First-principles data

| compound | space group | system | method | result | measured |
|---|---|---|---|---|---|
| Co8Ge5Si3 | R3 | - | RPBE | density of states within about 0.4 eV of the Fermi energy 0.472 states/eV per atom | - |
| InAg₉AuSb | Pm, no. 6 | - | DFT (r2SCAN) | density of states within about 0.4 eV of the Fermi energy 0.245 states/eV per atom | - |
| GaInBSb₃ | Cm, no. 8 | under uniaxial strain of +2% in the [010] direction, other dimensions fixed | DFT (PBE) | density of states within about 0.4 eV of the Fermi energy 0.114 states/eV per atom; energy relative to the unstrained structure 2.928 meV/atom; σ_uniaxial (tensile > 0) 1.700 GPa | - |
| Cr₂NiS₄ | Fd-3m, no. 227 | - | LDA (VWN) | density of states within about 0.4 eV of the Fermi energy 0.575 states/eV per atom; spin polarization around the Fermi energy 52.92 %; largest atomic spin magnetic moment 2.317 μ_B | Cr2NiS4 (C2/m): ordered moment 1.57 μB (for Cr, 1.8 K, powder neutron diffraction) |